Calculations on Sb2O2S [No. 59] with HSE06 yield a calculated band gap of 3.20 eV.
In the lab, FeBaF4 (Cmc21) shows a density of 4.74 g/cm³. With r²SCAN+rVV10, we obtain for FeBaF4 [No. 36] a crystal density of 5.04 g/cm^3 and an E_coh of 5.10 eV/atom.
Calculations on MgCa2Sb2 [No. 36] (spin-unpolarized) with r2SCAN yield a volume of 30.1 Å³/atom.
With HSE06, we obtain for ZnMgLi2As2 [No. 122] a calculated smallest direct gap of 1.77 eV.
Measurements on GeTe (R3m) find a shear modulus of 23.4 GPa (ultrasonic pulse-echo time of flight) and a Young's modulus of 50.9 GPa (resonant ultrasound spectroscopy at room temperature). With r²SCAN+rVV10, we obtain for GeTe [No. 36] a shear elastic modulus of 14.2 GPa and a modulus of elasticity of 36 GPa.
Calculations on InBa2BSe5 [No. 26] with r2SCAN yield a formation enthalpy of -1.35 eV/atom.
In the lab, SbSI (Pnma) shows a volume of 29.49 Å³/atom (diffraction). With r2SCAN, we obtain for SbSI [No. 62] a volume of 34.8 Å³/atom.
With r²SCAN with spin-orbit coupling, we obtain for K5NbC8N8 [No. 82] a valence-band-edge spin splitting calculated with r²SCAN of 0.000 meV, a CBM spin splitting (r2SCAN) of 0.000 meV, a Rashba coupling strength α_R at the bottom of the conduction band in r2SCAN of 0.01 eV Å and a valence-band-edge valley splitting calculated with r²SCAN of 0.000 meV.